First-principles data

As measured, SZn (P63mc) has a band gap of 3.83 eV (8H). r²SCAN predicts that 8H-SZn (P63mc, #186) has a calculated smallest direct gap of 2.739 eV. GGA-PBEsol gives Ca2O6SnZr (P4/mmm, #123) a calculated smallest direct gap of 3.114 eV. GW (G0W0 from PBEsol) predicts that PtS4Zr (P2/m, #10) ((100)-plane biaxial strain: -3%, cell clamped out of plane) has a calculated smallest direct gap of 1.023 eV. As measured, unstrained SiO2 (P42/mnm) has an optical gap of 8.75 eV (single crystal, 290 K, optical absorption threshold). HSE03 gives alpha-quartz SiO2 (P3221) (+1.5% biaxial strain in the (11-20) plane) a calculated smallest direct gap of 7.643 eV. DFT-LDA predicts that a sheet of Ge4NH4Cl has a calculated smallest direct gap of 1.305 eV. HSE06@PBE predicts that CdS2Zn (P3m1, #156) (+3% (10-10) biaxial strain) has a calculated smallest direct gap of 2.027 eV. GGA-PBE gives AlAsB2P2 (P3m1, #156) a calculated smallest direct gap of 1.487 eV. GGA-PBEsol gives S4SnTi (P3m1, #156) a calculated smallest direct gap of 0.498 eV. HSEsol gives Ge7Si (Pmm2, #25) (applied [100]–[010] shear of +1.5%) a calculated smallest direct gap of 0.622 eV. DFT-LDA predicts that O6Pb2SnTi (Pmm2, #25) (applied [010]–[001] shear of +5.4%) has a calculated smallest direct gap of 2.127 eV. SCAN predicts that a sheet of CdHgI4 has a calculated smallest direct gap of 1.754 eV. GFN1-xTB (tight binding) predicts that zincblende GeSi (F-43m, #216) (+1% (001) biaxial strain) has a calculated smallest direct gap of 1.834 eV. Experiment gives unstrained BrIn (Cmcm) a smallest direct gap of 2.33 eV (2 K, polarised reflection). HSE06@PBE gives BrIn (Cmcm, #63) (fixed InI cell) a calculated smallest direct gap of 2.447 eV. DFT-LDA gives AlO3Sc (Cm, #8) (-2.4% [100] uniaxial strain) a calculated smallest direct gap of 3.060 eV. In experiments on NbO4Sc (P2/c), the optical gap is 4.8 eV (from a fit with excitons, not a Tauc plot, at room temperature, by diffuse reflectance, on a powder). GLLB-SC predicts that NbO4Sc (P-4m2, #115) (external pressure of 12 GPa) has a calculated smallest direct gap of 4.405 eV. HSE06@PBE gives SSeZn2 (P3m1, #156) (-0.5% (0001) biaxial strain) a calculated smallest direct gap of 2.408 eV.